DFT results

compound & symmetry & case & experiment & functional & result \\
\hline
B-Nb₂O₅ & #15 & -1.5% uniaxial deformation along [100], cell otherwise fixed & unstrained Nb2O5 (phase not stated): electron mass = 3 m_e (density-of-states) & PBEsol & electron band mass 1.26 mₑ \\
In₃GaN₄ & #8 & biaxially strained by +2.4% in the (100) plane, cell otherwise fixed & - & SevenNet-l3i5+D3(BJ) (machine-learned potential) & E(ε) − E(0) 16.33 meV atom⁻¹; ⟨σ∥⟩ (tension positive) 7.068 GPa \\
Li2O & Fm-3m & - & a = 4.614 Å (diffraction), density = 2010 kg/m³ (298 K, theoretical density) & r2SCAN & a-axis length 4.573 angstrom; density 2.076 g/cm3; mean NN distance 1.980 angstrom; minimum distance from Li to its nearest neighbors 1.980 angstrom; maximum distance from Li to its first-shell neighbors 1.980 angstrom \\
Au₃Ag₃Sn₂ & #25 & -1.6% uniaxial deformation along [010] & - & PBEsol & E(ε) − E(0) 1.510 meV atom⁻¹; σ (uniaxial, tension positive) -1.339 GPa \\